Calculated properties

Nb3B3C (space group Cmcm, No. 63) | GGA-PBE | calculated density 7.28 g/cm^3 | ΔE vs. competing phases 0 meV/atom | E_coh 7.53 eV atom⁻¹ | electronic density of states at the Fermi level N(EF) 0.23 per eV per atom
Fe4AlSi3 (space group R3) | GGA-PBEsol | mean atomic volume 10.9 Å3/atom
Li3Ni4TiO8 (space group C2/m, No. 12) | r²SCAN | E_form -1.88 eV atom⁻¹
Pb2As2O7 (space group C2, No. 5) | r²SCAN | calculated band gap Eg 2.78 eV
Mn6FeZnSi2 (space group I4/m, No. 87) | r²SCAN | mean atomic volume 12.3 Å3/atom
BaB2O4 (space group Pnnm, No. 58) | G₀W₀@r2SCAN | calculated direct–fundamental quasiparticle gap difference (G₀W₀, electron–hole interaction neglected) 0.05 eV
Tl2Hg3Se4 (space group C2/c) | r²SCAN | mean atomic volume 29.6 Å3/atom [measured: volume 27.26 Å³/atom (293 K, diffraction)]
wolframite-type InVO4 | r²SCAN | E_form -2.22 eV atom⁻¹